[GGA-PBEsol] SiP₂O₇ (P6₃/m): lowest zone-center optical phonon frequency (negative if imaginary) = 94.71 cm-1, average high-frequency dielectric constant = 2.635, direction-averaged n(0) = 1.623, ne − no = 0.002
[HSE12] Zr₄GaSi (I422), at 6 GPa: calculated bandgap energy = 0.0 eV
[HSE06+D3] C₁₂H₁₀Cl₂ZnN₂O₄ (P1̄), under uniaxial strain of -3% in the [100] direction: calculated bandgap energy = 3.4 eV
[GFN1-xTB (tight binding)] ZrS (P4/nmm): average DOS within approximately ±0.2 eV of the Fermi level = 3.762 states/eV per atom, mean carrier speed at the Fermi energy = 0.789 10⁵ m/s
[HSE06+D3] BTe₃O₃F₁₅ (P6₃/m): lattice constant a = 9.166 angstrom, unit-cell parameter c = 9.033 angstrom, mass density = 3.672 g/cm3, nearest-neighbor distance averaged over all atoms = 1.747 angstrom, shortest Te–neighbor distance in the first coordination shell = 1.829 angstrom, maximum distance from Te to its first-shell neighbors = 1.877 angstrom; vs measured: a = 9.218, c = 9.207 Å (diffraction)
[PBEsol+DMFT] V₃ZrS₃Se₅ (Cm): calculated bandgap energy = 0.0 eV
[HSE] cubic ScPb₂TaO₆ (Fm3̄m): heat of formation = -2.4 eV atom⁻¹
[GGA-PBEsol] TaMoSi (P6̄2m): average DOS within approximately ±0.2 eV of the Fermi level = 0.354 states/eV per atom
[MACE-MPA-0 (machine-learned potential)] Hf2VIn (P4/mmm), -0.5% biaxial strain in the (001) plane: mean atomic volume = 20 Å3/atom
[PET-MAD-S 1.6 (machine-learned potential)] VP₄ (C2/c), (100)-plane biaxial strain: +1.5%, cell clamped out of plane: strain energy Es = 5.192 meV per atom, avg. in-plane stress (+ = tension) = 3.456 GPa
[HSE06+D3(BJ)] 1T-SiTe₂ (P3̄m1): calculated bandgap energy = 0.0 eV
[LAK] HgMn₆Te₇ (I4̄m2): max. atomic spin moment ms = 4.487 μB
[rMS-RPBEl] Y₂SeO₆ (I4̄2m), cell parameters taken from Y₂SO₆: electron band mass = 0.82 mₑ
[HSE] In4SiS3 (P2/c): average DOS within approximately ±0.4 eV of the Fermi level = 0.204 states/eV per atom
[HSE] Li5PSe (P4/mmm), on the lattice of Li5PS: nearest-neighbor distance averaged over all atoms = 2.498 angstrom, mean Se-site bond distance (CN = 8) = 2.477 angstrom
[LDA] MgZnS₂ (P3m1): electron band mass = 0.19 mₑ
[rMS-RPBEl] V5W2Cr (I4/mmm), at 12 GPa: average DOS within approximately ±0.2 eV of the Fermi level = 1.054 states/eV per atom
[r2SCAN+D3(BJ)] Hf₄SnS₉Se (P3m1), at 6 GPa: mean atomic volume = 20 Å3/atom
[r²SCAN] Pb5HgS6 (C2/m), -0.8% biaxial strain in the (001) plane: electron band mass = 0.22 mₑ
[rVV10] COTe (R3m): single-crystal elastic constant C13 = 2.83 GPa, single-crystal elastic constant C33 = 43.47 GPa, single-crystal elastic constant C44 = 3.54 GPa, Poisson's ratio from the Hill-averaged bulk and shear moduli = 0.265
[GGA-PBEsol] Hf₃Cu (Pm3̄m): heat of formation = 0.1 eV atom⁻¹
[rev-vdW-DF2] Sn₂ZrSe₅Te (P3m1), cell parameters taken from Sn₂TiSe₅Te: average DOS within approximately ±0.2 eV of the Fermi level = 0.233 states/eV per atom
[HSE] Ba₃Ag₂Bi₄ (C2/m): lowest zone-center optical phonon frequency (negative if imaginary) = 27.63 cm-1
[r²SCAN] Y3Sc2Ga2N7 (I4/mmm): hole effective mass mh* harmonically averaged over directions = 0.361 mₑ